Calculated properties

| compound | symmetry | case | theory | remark | result | experimental value |
|---|---|---|---|---|---|---|
| Ga₃As₂Bi | I4̄m2, No. 119 | (100)-oriented surface, 8.5 Å film | LDA | - | E_vac − E_CBM 4.4 eV | - |
| Al₃Cu₂ | P3̄m1, No. 164 | - | optB88-vdW | - | average DOS within approximately ±0.4 eV of the Fermi level 0.280 states/eV per atom | - |
| GeSiN₂O | Cm, No. 8 | - | PBE0@PBE | - | calculated band gap E_g 6.1 eV | - |
| GaBAs2 | R3m | (11-20) surface, 7.4 Å film | SCAN | - | E_vac − E_CBM 4.4 eV | - |
| GaIn₂Cu₃Se₆ | P4̄m2, No. 115 | - | PBEsol | - | a-axis lattice constant 4.043 Å; unit cell dimension c 17.07 Å | - |
| bcc Fe | - | substitutional Mo atom (Mo_Fe), 1 in 32 | PBEsol | doubtful | a-axis lattice constant 2.801 Å; average of the 8 shortest interatomic distances from the doping site 2.460 Å; ΔV_atom/V_atom 1.667 % | - |
| α-SnS | Pnma | (010) surface, 8.0 Å film | PBE | - | nearest-neighbor distance averaged over all atoms 2.560 Å; slab thickness d between the centres of the outermost atoms 5.926 Å; shortest interatomic distance 2.519 Å | - |
| YLa | P3m1, No. 156 | - | SevenNet-0 (machine-learned potential) | - | softest optical mode frequency at q = 0 (negative if unstable) 26.18 cm⁻¹ | - |
| GaIn₄As₂Sb₃ | Cm, No. 8 | neutral In antisite on the As site (In_As) (site 2 of 2), 30-atom cell | r2SCAN | - | average outward movement of the atoms coordinating the defect site 0.085 Å; largest host-atom relaxation distance 0.110 Å | - |
| AgCuO4 | Imma | (110) surface, 8.1 Å film | PBEsol | - | nearest-neighbor distance averaged over all atoms 1.827 Å; slab thickness d between the centres of the outermost atoms 6.840 Å; shortest interatomic distance 1.268 Å | - |
| SnSi₅ | P3m1, No. 156 | (112̄0)-oriented surface, 4.0 Å film, hydrogen-capped | PBE | - | calculated minimum vertical band gap 2.059 eV | - |
| MoC | - | (10-10) film, about 8 Å thick, with P for the outermost C | PBEsol | - | nearest-neighbor distance averaged over all atoms 2.170 Å; distance between the outermost atomic planes 7.628 Å; substituent–host NN distance in the slab 2.482 Å | - |
| Co₂MnGe | Fm3̄m, No. 225 | - | PBE | - | average DOS within approximately ±0.2 eV of the Fermi level 0.317 states/eV per atom; avg. Fermi velocity v_F 5.119 10⁵ m/s; spin polarization ratio near the Fermi energy 97.03 %; largest on-site spin moment 2.937 μ_B | ordered moment = 3.61 μB (for Mn, spin moment, neutron scattering) |
| Sb2SeTe2 | C2/m | - | HSE06 | - | calculated band gap E_g 0.3 eV | Sb2SeTe2 (alloy, R-3m): band gap = 0.38 eV (4.2 K, infrared transmission) |
| CsCl-type AlIr | - | (110)-oriented surface, 8.5 Å film | r2SCAN | doubtful: it includes the strain energy of another functional's geometry | surface energy per unit area 2.1 J/m² | - |
| tetragonal SnO | - | sheet, 3 layers | PBEsol | - | E_vac − E_CBM 3.9 eV | SnO (P4/nmm): electron affinity = 3.8 eV (printed film about 4 nm thick, UPS) |
| Ni₂CoSi₆ | Immm, No. 71 | neutral Co interstitial (Coᵢ), 36-atom cell, from the pure elements | PET-OMat-S (machine-learned potential) | - | energy of formation -0.1 eV | - |
| Al₃GaMg₂O₈ | C2/m, No. 12 | Na-for-Mg substitution (Na_Mg), 1 in 4 | PW91 | doubtful: it includes the strain energy of another functional's geometry | substitution energy E_sub 4.8 eV | - |
| B₃P₂N | Cmc2₁, No. 36 | - | GFN1-xTB (tight binding) | - | empirical Vickers hardness estimate 27.48 GPa; v_L (polycrystal) 12.12 km/s; S-wave velocity of the polycrystalline material 7.651 km/s; Θ_D (elastic) 1177 K | - |
| FePCl | Pmn2₁, No. 31 | - | PBE | doubtful | ε(0) 27 | - |
| CdCl₂ | R3̄m, No. 166 | sheet, 1 layer | LDA | - | ionisation energy 8.1 eV | - |
| tetrataenite (NiFe) | - | (110)-oriented surface, 3.5 Å film | AM05 | - | calculated band gap E_g 0.0 eV | - |
| L11 CuNi | R3̄m, No. 166 | - | PBEsol | - | average volume per atom 11 Å³ per atom | - |
| FeSbO₄ | F222, No. 22 | neutral Sb vacancy (V_Sb), 36-atom cell | r2SCAN | - | total magnetization of the cell 1 μ_B; largest on-site spin moment 3.821 μ_B | - |
| monoclinic CsHSO₄ | - | F-for-O substitution (F_O) (site 3 of 4), 1 in 16 | PBE | - | average of the 2 shortest interatomic distances from the doping site 1.723 Å; ΔV_atom/V_atom 6.090 % | - |
| Sn₆Ge₃Pb₂Si | C2, No. 5 | - | PBEsol | doubtful: it includes the strain energy of another functional's geometry | energy of mixing ΔE_mix (reference states: Sn₂GeSi and Sn₂GePb, both in space group P4̄m2) 5.683 meV/atom | - |
| PtTiSe₄ | P3̄m1, No. 164 | neutral Ti vacancy (V_Ti), 24-atom cell, from the pure elements | PBE+D3(BJ) | - | energy of formation 5.1 eV | - |
| GeC₂N₄ | Pn3̄m, No. 224 | - | PET-OMAD-S (machine-learned potential) | - | enthalpy of formation 0.2 eV per atom | - |
| C54 TiGe₂ | - | (001)-oriented surface, 10.9 Å film | PBE | - | average DOS within approximately ±0.2 eV of the Fermi level 0.722 states/eV per atom | - |
| InScY₂N₄ | C2/m, No. 12 | (010)-oriented surface, 6.7 Å film | r2SCAN+D3(BJ)-ATM | - | surface energy per unit area 2.3 J/m² | - |
| Zr3Ga2 | P4/mbm | (100) surface, 7.3 Å film | LDA | - | work function 4.0 eV | - |
| Mn₂CrO₆ | Cmce, No. 64 | - | PBE+D3(BJ) | - | net magnetization 0.9 μB per atom | - |